DFT results

At the PET-OMat-S (machine-learned potential) level, SrNiO<sub>3</sub> in P6<sub>3</sub>mc, hexagonal (-1.5% biaxial strain in the (11-20) plane) shows a volume per atom of 12 A^3/atom. At the PBEsol level, PdAu<sub>5</sub>Ag<sub>4</sub> in Cmmm, orthorhombic shows a volume per atom of 17 A^3/atom. When C10H7F2N3O (P-1) at ambient pressure is measured, the volume is 10.66 Å³/atom (294 K, diffraction). At the r2SCAN+D3(BJ) level, C<sub>10</sub>H<sub>7</sub>F<sub>2</sub>N<sub>3</sub>O in P-1, triclinic (at 2 GPa) shows a volume per atom of 9 A^3/atom. At the PBEsol level, Ru<sub>3</sub>PtNi<sub>2</sub> in P3m1, trigonal (remark: doubtful) shows a magnetocrystalline anisotropy per atom (positive favours an easy axis over an easy plane) of 0.060 meV per atom and a MCA energy density (+ easy axis, − easy plane) of 0.749 MJ/m³. According to PBEsol, BaSiP<sub>2</sub>O<sub>8</sub> in C2/m, monoclinic (-2.4% biaxial strain in the (001) plane, other dimensions held) (remark: doubtful) has a hole effective mass (harmonic mean over directions) of 1.703 mₑ. According to PBEsol, Ba<sub>4</sub>GaTaO<sub>8</sub> in Cmmm, orthorhombic (remark: doubtful) has a hole effective mass (harmonic mean over directions) of 1.373 mₑ. At the HSE06 level, YAgSe<sub>2</sub> in C2/m, monoclinic (+1.5% biaxial strain in the (100) plane) shows a computed band gap of 2.7 eV. At the SevenNet-0 (machine-learned potential) level, Ba4NiBiO8 in Cmmm (remark: without LO-TO splitting) shows a maximum zone-center phonon frequency (no LO-TO splitting) of 551 cm-1. According to HSE12s, Nb<sub>3</sub>Ru<sub>4</sub>In in R-3m, rhombohedral (-0.75% biaxial strain in the (0001) plane) has a volume per atom of 15 A^3/atom. At the r2SCAN level, TaMo<sub>8</sub> in I4/mmm, tetragonal shows a lattice constant a of 9.506 Å, a unit-cell parameter c of 3.171 Å, a ρ of 10.99 g/cm3, a mean nearest-neighbour distance of 2.721 Å, a minimum distance from Ta to its nearest neighbors of 2.770 Å and a maximum distance from Ta to its first-shell neighbors of 2.770 Å. According to MVS, BaCa<sub>2</sub>CuSi<sub>2</sub>O<sub>8</sub> in P-3m1, trigonal has a total magnetic moment per atom of 0.1 Bohr magnetons per atom. At the AM05 level, LiAgIn<sub>2</sub>Se<sub>4</sub> in Aem2, orthorhombic (remark: doubtful: it includes the strain energy of another functional's geometry) shows a ΔH<sub>f</sub> of -0.6 eV/atom. At the PBEsol level, GaAl<sub>4</sub>N<sub>2</sub>P<sub>3</sub> in I-4m2, tetragonal (+1% uniaxial strain along [001], other dimensions held) shows a strain energy per atom of 0.600 meV per atom and an applied uniaxial stress (σ > 0 for tension) of 1.298 GPa. According to PBEsol, Ti<sub>3</sub>NiRh<sub>2</sub> in P4/mmm, tetragonal has a computed band gap of 0.0 eV. According to PBEsol+SOC, VMn<sub>2</sub>Sn in P4/mmm, tetragonal (remark: doubtful) has a total magnetic moment per atom of 0.6 Bohr magnetons per atom. At the LDA level, Co<sub>3</sub>Si in Fm-3m, cubic (on the lattice of Ru3Si) shows a density of states N(E) averaged over approximately E<sub>F</sub> ± 0.2 eV of 1.705 states/eV per atom, an average Fermi velocity of 1.744 10⁵ m/s, a spin polarization near E<sub>F</sub> of -73.50 % and a highest spin magnetic moment among all atomic sites of 1.703 Bohr magnetons. According to mBEEF, Ti<sub>4</sub>Se<sub>6</sub>TeS in P1, triclinic has a computed band gap of 0.0 eV. At the SevenNet-0 (machine-learned potential) level, BaSnCu<sub>2</sub>P<sub>2</sub> in P-3m1, trigonal shows a min. optical phonon freq. at Γ (imag. as negative) of 55.85 cm-1. At the r2SCAN level, Hf2TiPd2Ni2Sb4 in Pm shows a computed band gap of 0.0 eV. At the PBEsol level, Li2HgSnS2Te2 in Ama2 shows a ΔH<sub>f</sub> of -0.5 eV/atom. At the evGW0@PBEsol level, Al<sub>3</sub>N<sub>2</sub>P in Cmc2<sub>1</sub>, orthorhombic (on the lattice of Ga3N2P) shows a computed band gap of 3.9 eV. At the MACE-MPA-0 (machine-learned potential) level, Y<sub>4</sub>SeS<sub>2</sub> in R-3m, rhombohedral shows a volume per atom of 24 A^3/atom. At the r2SCAN+SOC level, LuInOSe<sub>2</sub> in P4/nmm, tetragonal shows a hole effective mass (harmonic mean over directions) of 0.459 mₑ. As measured, Mn2AlB2 (Cmmm) has a volume of 9.35 Å³/atom (diffraction). At the PBEsol level, Mn<sub>2</sub>AlB<sub>2</sub> MAB phase in Cmmm, orthorhombic shows a volume per atom of 9 A^3/atom.